Computed values

| compound | symmetry | case | theory | remark | result | observed |
|---|---|---|---|---|---|---|
| ZrGe3Si2N8 | Imm2, #44 | Bi(Ge) center (6-fold site), on 1 of 6 sublattice sites | PBE | - | ΔE_sub 4.30 eV | - |
| SiGeC14 | Imm2 | - | PET-OMat-S (machine-learned potential) | - | bulk modulus B 308 GPa | - |
| NaLaO2 | I41/amd | (001) surface, 14.2 Å film | r2SCAN+rVV10 | - | IP 3.35 eV | - |
| GaAlN2 | Cm, #8 | V(N)^{×} center (site 1 of 4), biaxial ε_∥ = -3.6% in (100) ({0001} in hexagonal indices), 32 atoms/cell | r2SCAN+D4 | doubtful: the moment doesn't fit the electron count, so bands are partly filled on this k-mesh | net spin magnetization integrated over the cell 0.875 Bohr magnetons; maximum site-projected spin moment 0.052 Bohr magnetons | - |
| bismuth indate(100) surface | Pnma, #62 | film thickness 6.1 Å | PBEsol | doubtful: it includes the strain energy of another functional's geometry | surface energy γ 0.80 J/m² | - |
| Na2O | Fm-3m | - | PBEsol | - | cell volume per atom 14.1 Å³/atom | volume = 14.25 Å³/atom (diffraction) |
| Sc2InN3(100) surface | C2/m, #12 | film thickness 6.8 Å | MACE-MPA-0 (machine-learned potential) | - | surface energy γ 1.01 J/m² | - |
| In2GaAlP4(11-20) surface | P3m1, #156 | film thickness 10.1 Å | PBE | - | electron affinity 3.87 eV | - |
| SrScB4C4 | P4/m, #83 | - | PBEsol | - | DOS within ~0.4 eV of E_F 0.123 states/eV per atom | - |
| Sc2Nb2BC | Cm, #8 | - | LDA | doubtful: it includes the strain energy of another functional's geometry | E_form -0.35 eV atom⁻¹ | - |
| In2GaBAl4N8 | Cm, #8 | - | PBEsol | - | cell volume per atom 11.1 Å³/atom | - |
| Mg3CdF8 | P2/m, #10 | V(F)^{×} center (site 3 of 4), 24-site supercell, all Δμ = 0 relative to the elemental phases | PBE+D3(BJ) | doubtful | formation energy E_f 5.02 eV | - |
| GaAlB2N4(010) surface | Cm, #8 | film thickness 7.1 Å | PBE | - | calculated direct gap E_g,dir 2.095 eV | - |
| GaIn3Sb2As2 | Pmm2 | - | PBEsol | - | unit-cell edge length a 4.392 Å; cell parameter along the b axis 8.751 Å; c-axis length 6.210 Å; ρ_calc 5.619 g/cm^3; average nearest-neighbor distance 2.617 Å; average nearest-neighbor distance around As (CN = 4) 2.627 Å | - |
| W2CoNi | Pmmm | - | MACE-MPA-0 (machine-learned potential) | - | lowest zone-center optical phonon frequency (negative if imaginary) 60.20 cm-1 | - |
| InGaAlP3 | Imm2 | (010) surface, 8.0 Å film | PBEsol | - | electron affinity 4.20 eV | - |
| arsenic triiodide | P-31m, #162 | 2D form, 1-layer | PET-OMat-S+D3(BJ) (machine-learned potential) | - | cleavage energy E_cl 0.20 J/m² | - |
| AuAlAsBr | Cc, #9 | Si(Al) center, on 1 of 8 sublattice sites | PBEsol | - | ΔE_sub 1.88 eV | - |
| HgTiN2(11-20) surface | P3m1, #156 | film thickness 6.9 Å | AM05 | - | electron affinity 2.51 eV | - |
| CoCu(11-20) surface | P-6m2, #187 | film thickness 8.6 Å | PBE | - | magnetic moment 0.79 μB per atom | - |
| Sn2SSe | Amm2, #38 | 2D form, 1-layer | HSE06@PBE | doubtful | IP 4.61 eV | - |
| Ru | Fm-3m | - | PBE | - | DOS within ~0.2 eV of E_F 1.116 states/eV per atom; Fermi-surface average of v_F 6.646 10⁵ m/s | - |
| AlInGa2S6 | R3, #146 | - | PBEsol | - | cell volume per atom 18.8 Å³/atom | - |
| HfMoCN | P3, #143 | Ru(Mo) center (6-fold site), on 1 of 9 sublattice sites | PBEsol | - | unit-cell edge length a 5.258 Å; c-axis length 5.822 Å; average distance from the dopant site to its 6 nearest neighbors 2.139 Å; change in average atomic volume -0.284 % | - |
| ZnCdAl4O8 | F-43m | - | SevenNet-0 (machine-learned potential) | - | polycrystalline shear modulus in the Voigt-Reuss-Hill approximation 67.36 GPa; aggregate Young's modulus Y (VRH) 179.8 GPa; highest zone-center phonon frequency of the computed cell 820.0 cm-1; excess enthalpy over a mechanical mixture of Fd-3m CdAl2O4 and Fd-3m ZnAl2O4 13.57 meV/atom; ν (Hill average) 0.335; polycrystalline longitudinal sound velocity 7.557 km/s | - |
| C11b niobium disilicide | I4/mmm, #139 | - | PET-OMat-S (machine-learned potential) | - | E_form -0.42 eV atom⁻¹ | NbSi2 (P6222): formation enthalpy = -161 kJ/mol, or -0.557 eV per atom (give or take 0.017, at 298 K) |
| TiTaSi4 | Amm2, #38 | V(Si)^{×} center (site 3 of 4), 30-atom simulation cell | LDA | - | DOS within ~0.4 eV of E_F 0.331 states/eV per atom | - |
| sodium yttrium fluoride(11-20) surface | R-3m, #166 | film thickness 7.9 Å | PBE | - | average nearest-neighbor distance 2.209 Å; shortest interatomic distance d_min 2.133 Å | - |
| magnesium phosphide | P-3m1, #164 | - | PBEsol | - | E_form -0.65 eV atom⁻¹ | Mg3P2 (Ia-3): formation enthalpy = -464.6 kJ/mol (298 K, relative to white phosphorus) |
| InGaS3 | R32 | - | PBE+D4 | doubtful: it includes the strain energy of another functional's geometry | E_form -0.69 eV atom⁻¹ | - |
| Ti2Pd3 | Cmcm, #63 | - | CHGNet 0.3.0 (machine-learned potential) | - | cell volume per atom 15.5 Å³/atom | volume = 15.33 Å³/atom (diffraction) |
| SnGe2Se2Te(11-20) surface | P3m1, #156 | film thickness 8.3 Å | HSEsol | - | electron affinity 4.07 eV | - |